Within PBE0, Pb2TiSnO6 in Pmm2 is found to have a calculated smallest direct gap of 4.130 eV.
ordered CdS0.5Se0.25Te0.25 in R3m ((0001) biaxial strain, ε∥ = +2%, ε⊥ = 0) was studied in DFT-PBEsol, where its mean distance to the nearest neighbour equals 2.606 Å, its shortest distance from Cd to its first shell of neighbours equals 2.535 Å and its longest distance from Cd to its first shell of neighbours equals 2.834 Å.
Within SevenNet-l3i5 (machine-learned potential), ordered CuCd0.5Zn0.5O2 in P4/mmm is found to have a bulk modulus of 159 GPa.
Within GW (G0W0 from PBE), ordered In0.25Ga0.75S in P3m1 is found to have a calculated smallest direct gap of 2.326 eV.
Co2NiCu2 in P3m1 (uniaxially strained by +0.75% along [0001]) was studied in PET-OMat-S (machine-learned potential), where its energy relative to the unstrained cell equals 0.498 meV/atom and its uniaxial stress, positive in tension equals 1.897 GPa.
HfWC in P3m1 was studied in DFT-PBE, where its density of states within about 0.2 eV of the Fermi level equals 0.327 states/eV per atom and its mean Fermi velocity equals 2.221 10⁵ m/s.
Within PBE+D3(BJ), MoSTe in R3m is found to have a volume of 20 Å³/atom.
Within PBEsol+U, MnFeSb2O6 in Cm is found to have a net moment of 0.9 μB/atom.
Within MACE-MPA-0 (machine-learned potential), L12 Pt3Ag in Pm-3m is found to have an energy of formation of 0.1 eV/atom.
Cd3Zn5S5Se3 in Cm (-0.8% uniaxial strain along [010]) was studied in DFT-PBE, where its lattice constant a equals 27.51 Å, its lattice constant b equals 3.990 Å, its lattice constant c equals 7.065 Å, its density equals 4.694 g/cm³, its mean distance to the nearest neighbour equals 2.425 Å and its shortest distance from Cd to its first shell of neighbours equals 2.539 Å.
ZnSn2O5 in Cmcm was studied in DFT-PBE, where its volume equals 14 Å³/atom.
Within WC, ErGa3 in Pm-3m is found to have a density of states within about 0.2 eV of the Fermi level of 2.183 states/eV per atom, a mean Fermi velocity of 1.470 10⁵ m/s, a spin polarisation near the Fermi level of -83.38 % and a largest spin moment on one atom of 2.510 μB.
YAlN2 in P4/mmm was studied in LAK, where its calculated band gap equals 0.9 eV.
Within DFT-r2SCAN, Sc2InN3 in P-3m1 (+2% uniaxial strain along [0001]) (remark: without LO-TO splitting) is found to have a top optical phonon of 625 cm-1.
Within PET-MAD-S 1.6 (machine-learned potential), rhombohedral perovskite lanthanum aluminate ((0001)-plane biaxial strain: -1%) is found to have a volume of 11 Å³/atom. As measured, unstrained LaAlO3 (R-3c) has a volume of 11.05 Å³/atom (diffraction).
Within rev-vdW-DF2, TiSiC2 in P6_3mc is found to have a calculated band gap of 1.2 eV.